DFT results

## FeGeSbO6 (P-31c)
r2SCAN+U results
formation enthalpy: -1.7 eV per atom

## Rb2CrO4 (dirubidium chromate) (Pnma), (210) surface plane, NSP calculation
DFT (r2SCAN) results
specific surface energy: 0.3 J/m2

## cubic vacancy-ordered double perovskite rubidium hexaiodostannate(IV)
DFT (r2SCAN) results
mean atomic volume: 45 Å^3/atom
expt.: volume = 43.36 Å³/atom (diffraction)

## Al16Ti7RuO40 (Fmm2), (011) surface plane
DFT (r2SCAN) results
specific surface energy: 1.1 J/m2

## PtGeSb (P2/m)
DFT (r2SCAN) results
formation enthalpy: -0.4 eV per atom

## MgCd2ZnTe4 (I-4)
r2SCAN+rVV10 results
formation enthalpy: -0.6 eV per atom

## Sc2FeIr5B2 (P4/mbm), neutral Fe monovacancy, Fe-rich conditions
DFT (r2SCAN) results
energy of formation: 1.8 eV

## Pb2MgO5 (Cmcm)
hybrid DFT (HSE06) results
magnetization M: 0.0 Bohr magnetons per atom